Simulation summary

PBE+D3(BJ) gives MoReS2Se2 in Cm (under biaxial strain of +0.8% in the (100) plane) a density of states within about 0.2 eV of the Fermi level of 0.443 states/eV per atom, an energy relative to the unstrained cell of 1.272 meV/atom and a mean in-plane stress, positive in tension of 1.387 GPa.

LDA gives rock-salt VC in Fm-3m a density of states within about 0.2 eV of the Fermi level of 0.568 states/eV per atom and a mean Fermi velocity of 4.650 10⁵ m/s.

optB86b-vdW gives PdNiGeSi in Pmm2 (under an applied pressure of 4.5 GPa) a density of states within about 0.2 eV of the Fermi level of 0.301 states/eV per atom and a mean Fermi velocity of 6.251 10⁵ m/s.

PBE gives AgCuAl2 in P-6m2 (under biaxial strain of -1.5% in the (0001) plane) a density of states within about 0.2 eV of the Fermi level of 0.228 states/eV per atom and a mean in-plane stress, positive in tension of -3.283 GPa.

LDA gives YAsSe2Te2 in P-6m2 (on the lattice of YTaSe2Te2) a density of states within about 0.2 eV of the Fermi level of 0.834 states/eV per atom.

As measured, NiFe (alloy, Fm-3m) has an ordered moment of 2.6 μB (for Fe, neutron diffuse scattering). r2SCAN+rVV10 gives NiFe in P-6m2 a density of states within about 0.2 eV of the Fermi level of 0.723 states/eV per atom, a mean Fermi velocity of 3.797 10⁵ m/s, a spin polarisation near the Fermi level of -63.56 % and a largest spin moment on one atom of 2.751 μB.

r2SCAN predicts that ordered Na0.5Li0.5Pd3 in C2/m (under biaxial strain of +2% in the (001) plane) has a density of states within about 0.2 eV of the Fermi level of 1.028 states/eV per atom, an energy relative to the unstrained cell of 4.575 meV/atom and a mean in-plane stress, positive in tension of 2.482 GPa.

rev-vdW-DF2 gives WZrS3Se in P3m1 (under an applied pressure of 4 GPa) a density of states within about 0.2 eV of the Fermi level of 0.281 states/eV per atom.

r2SCAN predicts that V3Sb2 in R-3m (under biaxial strain of -1% in the (0001) plane) has a density of states within about 0.2 eV of the Fermi level of 0.758 states/eV per atom, an energy relative to the unstrained cell of 3.442 meV/atom and a mean in-plane stress, positive in tension of -3.154 GPa.

PBE+D3(BJ) predicts that ordered HfI1.5Br1.5 in Pm (remark: doubtful) has a density of states within about 0.2 eV of the Fermi level of 0.370 states/eV per atom.

PBE+SOC gives a sheet of MoReS4 a density of states within about 0.2 eV of the Fermi level of 0.490 states/eV per atom.

LAK predicts that Ti2HfCN2 in Imm2 (under uniaxial strain of +1% in the [100] direction) has a density of states within about 0.2 eV of the Fermi level of 0.346 states/eV per atom.

PBE gives RuNiSi4 in R-3m (at 2.5 GPa) a density of states within about 0.2 eV of the Fermi level of 0.341 states/eV per atom.

r2SCAN predicts that β-brass (ZnCu) in Pm-3m has a density of states within about 0.2 eV of the Fermi level of 0.234 states/eV per atom and a mean Fermi velocity of 13.40 10⁵ m/s.

PBEsol predicts that Pb4C3Ge in P-4m2 ((001)-plane biaxial strain: +2%, cell clamped out of plane) has a density of states within about 0.2 eV of the Fermi level of 0.178 states/eV per atom and a mean in-plane stress, positive in tension of 2.916 GPa.

LAK predicts that ZrSnS4 in P-4m2 (in the unit cell of ZrSnSe4) (remark: doubtful) has a density of states within about 0.2 eV of the Fermi level of 0.075 states/eV per atom.

PBE predicts that RbMnTe2 in I-4m2 (+3% biaxial strain in the (001) plane, other dimensions held) has a density of states within about 0.2 eV of the Fermi level of 0.467 states/eV per atom, a mean Fermi velocity of 3.551 10⁵ m/s, a spin polarisation near the Fermi level of 100 % and a largest spin moment on one atom of 3.714 μB.

r2SCAN predicts that ordered TaSi0.5Ge0.5 in Pmm2 (uniaxial strain ∥ [010]: +1.5%, transverse dimensions constant) has a density of states within about 0.2 eV of the Fermi level of 0.336 states/eV per atom, a mean Fermi velocity of 7.340 10⁵ m/s, an energy relative to the unstrained cell of 3.642 meV/atom and a uniaxial stress, positive in tension of 4.670 GPa.

PBEsol predicts that B1 aluminum phosphide has a density of states within about 0.2 eV of the Fermi level of 0.330 states/eV per atom, a mean Fermi velocity of 6.637 10⁵ m/s and an energy relative to the wurtzite structure of 201.9 meV/atom.

LDA gives MoNbSeTe3 in P3m1 a density of states within about 0.2 eV of the Fermi level of 0.626 states/eV per atom.

r2SCAN gives MgAlCH in P4/mmm (+1.5% uniaxial strain along [110]) a density of states within about 0.2 eV of the Fermi level of 0.068 states/eV per atom, an energy relative to the unstrained cell of 0.951 meV/atom and a uniaxial stress, positive in tension of 2.074 GPa.

SCAN gives ordered W0.5Mo0.5 in Cmme a density of states within about 0.2 eV of the Fermi level of 0.488 states/eV per atom and a mean Fermi velocity of 7.950 10⁵ m/s.

optB88-vdW predicts that TiPd2Hg in Fm-3m has a density of states within about 0.2 eV of the Fermi level of 0.855 states/eV per atom and a mean Fermi velocity of 3.545 10⁵ m/s.

LDA predicts that marcasite iron ditelluride (under uniaxial strain of +2% in the [010] direction) has a density of states within about 0.2 eV of the Fermi level of 0.184 states/eV per atom.